Calculated properties

At the MACE-MPA-0 (machine-learned potential) level, Mo₅Co₃Pt₂ (P4/mmm, no. 123) shows an E_f of -0.1 eV per atom. At the GGA-PBEsol level, cesium hexafluorostannate(IV) (P3̄m1, no. 164) shows an E_f of -2.8 eV per atom. According to GGA-PBE, CdAl (R3̄m, no. 166) (remark: doubtful: it includes the strain energy of another functional's geometry) has an E_f of 0.1 eV per atom. According to AM05, CrVCN (R3m, no. 160) (remark: doubtful: it includes the strain energy of another functional's geometry) has an E_f of -0.6 eV per atom. At the PBE+D3(BJ) level, Cu₂Sb₂S₅ (P3̄m1, no. 164) shows an E_f of -0.2 eV per atom. According to PET-OMAD-S (machine-learned potential), Mo2N (R-3m) has an E_f of -0.5 eV per atom. Experiment gives Mo2N (I41/amd) a formation enthalpy of -81.9 kJ/mol, or -0.283 eV per atom (at 298 K, by combustion calorimetry). At the PET-OMat-S (machine-learned potential) level, Sc4Al3N7 (C2/m) shows an E_f of -1.6 eV per atom. At the GGA-PBEsol level, InAl₂BP₄ (R3m, no. 160) (remark: doubtful: it includes the strain energy of another functional's geometry) shows an E_f of -0.2 eV per atom. At the LAK level, ordered InP₀.₂As₀.₈ (Cm, no. 8) (remark: doubtful: it includes the strain energy of another functional's geometry) shows an E_f of -0.5 eV per atom. According to GGA-PBEsol, ferroelectric LiNbO3 (R3c) (started as R3c) (remark: doubtful: it includes the strain energy of another functional's geometry) has an E_f of -2.6 eV per atom. Measurements on LiNbO3 (R3c) find a formation enthalpy of -1338 kJ/mol, or -2.774 eV/atom. According to GGA-PBE, Fe₇Ni (Cmmm, no. 65) (remark: doubtful: it includes the strain energy of another functional's geometry) has an E_f of 0.0 eV per atom. At the GGA-PBE level, KLiNb₂O₆ (R3, no. 146) shows an E_f of -2.6 eV per atom. At the MACE-MPA-0 (machine-learned potential) level, PbMgSeTe (P3m1, no. 156) shows an E_f of -0.7 eV per atom. At the SevenNet-l3i5 (machine-learned potential) level, TaWN₂ (P3̄m1, no. 164) shows an E_f of -0.5 eV per atom. According to r²SCAN, HfWVC3 (P3m1) has an E_f of -0.5 eV per atom. At the GGA-PBE level, HfNbSe₄ (P2/m, no. 10) (remark: doubtful: it includes the strain energy of another functional's geometry) shows an E_f of -1.0 eV per atom. According to GGA-PBEsol, PtCu (Amm2, no. 38) has an E_f of 0.1 eV per atom. At the GGA-PBE level, Pt₃Cd₃Ga₂ (Pmm2, no. 25) (remark: doubtful: it includes the strain energy of another functional's geometry) shows an E_f of -0.2 eV per atom. At the PET-OMat-S (machine-learned potential) level, MnCoPtPd (Pmm2, no. 25) shows an E_f of -0.1 eV per atom. According to GGA-PBE, IrPdGeSi (Pm, no. 6) has an E_f of -0.5 eV per atom. At the GGA-PBEsol level, a two-dimensional (2D) nanosheet of TNSe shows an E_f of -0.7 eV per atom. According to MS2, fluorite-type PtSn₂ has an E_f of -0.5 eV per atom. According to GGA-PBEsol, Ba₂TaSnO₆ (P4/mmm, no. 123) has an E_f of -2.7 eV per atom. At the PBE+U level, Rb3Co2Nb3O12 (P-62m) shows an E_f of -2.4 eV per atom.